Simulation summary

GGA-PBE predicts that Sn2Pb4Se3Te3 (Cm) has a heat of formation of -0.47 eV per atom.

GGA-PBE predicts that InAl2BSb4 (P3m1, No. 156) has a N(E) within ~0.2 eV of E_F of 0.096 states/eV per atom.

WC predicts that a sheet of SnSSe has a calculated minimum direct band gap of 1.050 eV.

HSE06@PBE gives ordered GeSe0.375Te0.625 (Cm, No. 8) ((001) biaxial strain, ε = +1.5%) a calculated minimum direct band gap of 0.731 eV.

GGA-PBE gives rock-salt ZrN (Fm-3m, No. 225) an elastic stiffness c44 of 121.6 GPa, a Poisson's ratio ν_H in the Hill approximation of 0.249, a v_L (polycrystal) of 7.956 km s⁻¹, a polycrystalline transverse sound velocity of 4.596 km s⁻¹ and a Debye temperature from elastic constants of 661.6 K. When it is measured, the C44 is 138 GPa (295 K, neutron scattering), the Poisson's ratio is 0.25 and the Debye temperature is 515 K (B1, calorimetric, computed per mole of metal atoms only, low-temperature specific heat).

GGA-PBEsol predicts that PbSnS2 (R-3m, No. 166) ((11-20) biaxial strain, ε = +1%) has a volume of 25.0 Å³ per atom.

GGA-PBEsol predicts that Ti7V (P-6m2) (-1% biaxial strain in the (0001) plane) has a volume of 16.1 Å³ per atom.

SevenNet-0 (machine-learned potential) predicts that Ni2RhCo (Fm-3m, No. 225) has a heat of formation of 0.14 eV per atom.

GGA-PBEsol gives sperrylite (PtAs2) a bulk modulus B_0 of 156 GPa. When PtAs2 (Pa-3) is measured, the bulk modulus is 224 GPa (cubic pyrite, powder, synchrotron X-ray diffraction in diamond anvil cell).

rev-vdW-DF2 gives ReSSe (P6_3mc, No. 186) (under 4 GPa pressure) a lattice constant a of 3.111 Å, a lattice parameter c of 12.40 Å, a mass density of 9.493 g/cm^3, an average nearest-neighbour interatomic distance of 2.434 Å, a shortest S–neighbor distance in the first coordination shell of 2.366 Å and a distance from S to its farthest first-shell neighbor of 2.366 Å.

PBE+D3(BJ) predicts that SnMoSe4 (P2_1/m, No. 11) has a heat of formation of -0.35 eV per atom.

GGA-PBE gives a free-standing 2D crystal of GaS an EA of 3.86 eV.